| Formula | Space group | Case | Method | Average volume per atom [A^3/atom] | experimental value |
|---|---|---|---|---|---|
| CdTiO$_{3}$ | Pna2$_{1}$, orthorhombic | - | r2SCAN+rVV10 | 11.0 | volume 11.03 Å³/atom (diffraction) |
| BaSrIn$_{2}$Sb$_{2}$ | P$\bar{3}$m1, trigonal | - | PET-MAD-S 1.6 (machine-learned potential) | 34.8 | - |
| Cu$_{4}$Si | I4/m, tetragonal | uniaxially strained by -0.5% along [110] | HSE12 | 12.0 | - |
| Sc$_{2}$Bi$_{2}$TeSe | P4mm, tetragonal | - | HSE06 | 25.9 | - |
| TaIr$_{3}$O$_{8}$ | R$\bar{3}$, rhombohedral | - | r2SCAN | 10.0 | - |
| PbMgSn$_{3}$Se$_{2}$Te$_{3}$ | Amm2, orthorhombic | under biaxial strain of +0.5% in the (001) plane | PBEsol | 28.9 | - |
| In$_{2}$Ga$_{3}$As$_{5}$ | Imm2, orthorhombic | under biaxial strain of +1% in the (001) plane | GFN1-xTB (tight binding) | 24.8 | - |
| Mn$_{2}$Pd$_{4}$InP | R$\bar{3}$m, rhombohedral | - | PBEsol | 14.8 | - |